Computed values

CuPt-ordered InP0.5As0.5, -1.5% biaxial strain in the (0001) plane by PET-OMAD-S+D3(BJ) (machine-learned potential) (remark: without LO-TO splitting) -> highest Γ-point phonon frequency 320 cm⁻¹
Ru2GeSi [P21/m] by PET-OMat-S (machine-learned potential) (remark: without LO-TO splitting) -> highest Γ-point phonon frequency 384 cm⁻¹
HfTaC2 [P4/mmm] by DFT (r2SCAN) (remark: without LO-TO splitting) -> highest Γ-point phonon frequency 629 cm⁻¹
TiCo2Al [No. 123] by DFT-PBE (remark: without LO-TO splitting) -> highest Γ-point phonon frequency 385 cm⁻¹
ordered In0.75Ga0.25Se0.75S0.25 [No. 156], -1.5% biaxial strain in the (0001) plane by PBE+D3(BJ) (remark: without LO-TO splitting) -> highest Γ-point phonon frequency 284 cm⁻¹
Mg2LaTe3F [P-6m2], +2.4% biaxial strain in the (0001) plane, other dimensions held by DFT-PBEsol (remark: without LO-TO splitting) -> highest Γ-point phonon frequency 268 cm⁻¹
Ru2Cu [No. 225] by DFT-PBEsol (remark: without LO-TO splitting) -> highest Γ-point phonon frequency 304 cm⁻¹
ZrFeBC [No. 99] by MACE-MPA-0 (machine-learned potential) (remark: without LO-TO splitting) -> highest Γ-point phonon frequency 870 cm⁻¹
Sr2PdO3 [No. 71] by DFT-PBE (remark: without LO-TO splitting) -> highest Γ-point phonon frequency 595 cm⁻¹
TiSiO4 [I-4] by MACE-MPA-0 (machine-learned potential) (remark: without LO-TO splitting) -> highest Γ-point phonon frequency 963 cm⁻¹
P [No. 64], +2.4% biaxial strain in the (010) plane, other dimensions held by PBE+D3(BJ) (remark: without LO-TO splitting) -> highest Γ-point phonon frequency 443 cm⁻¹ [expt.: unstrained P (orthorhombic A17 black phosphorus, Cmce): highest zone-centre phonon = 467 cm⁻¹ (Raman)]
BeTe [No. 216] by DFT-PBE (remark: without LO-TO splitting) -> highest Γ-point phonon frequency 460 cm⁻¹ [expt.: BeTe (F-43m): highest zone-centre phonon = 461 cm⁻¹ (film, Raman scattering)]
Ge3Hf3N8 [Pm] by PET-MAD-S 1.6 (machine-learned potential) (remark: without LO-TO splitting) -> highest Γ-point phonon frequency 905 cm⁻¹
WPt3Si4 [No. 6] by PET-OMAD-S (machine-learned potential) (remark: without LO-TO splitting) -> highest Γ-point phonon frequency 411 cm⁻¹
C11b WSi2 by PET-MAD-S 1.6 (machine-learned potential) (remark: without LO-TO splitting) -> highest Γ-point phonon frequency 450 cm⁻¹ [expt.: WSi2 (I4/mmm): highest zone-centre phonon = 450 cm⁻¹ (film, Raman scattering)]
ScAlN2 [P3m1], at 10 GPa by DFT (r2SCAN) (remark: without LO-TO splitting) -> highest Γ-point phonon frequency 723 cm⁻¹